First-principles data

Compound & Symmetry & Case & Method & Result & measured \\
\hline
rock-salt lithium chloride & No. 225 & +3.6% biaxial strain in the (001) plane & PET-OMat-S (machine-learned potential) & mean atomic volume 17.8 Å3/atom & unstrained LiCl (Fm-3m): volume 17.00 Å³/atom (diffraction) \\
B2 AuZn & - & +0.8% biaxial strain in the (001) plane & CHGNet 0.3.0 (machine-learned potential) & strain energy per atom 0.013 meV per atom; average in-plane stress (σ$_{xx}$ + σ$_{yy}$)/2 (tensile > 0) 0.043 GPa & - \\
Mg$_3$ZnO$_4$ & No. 221 & - & PET-MAD-S 1.6+D3(BJ) (machine-learned potential) & alloy formation enthalpy from the Fm$\bar{3}$m parent compounds MgO and ZnO -2.157 meV per atom & - \\
RuO2 & P42/mnm & - & DFT-r2SCAN & mean atomic volume 10.4 Å3/atom & volume 10.45 Å³/atom (diffraction) \\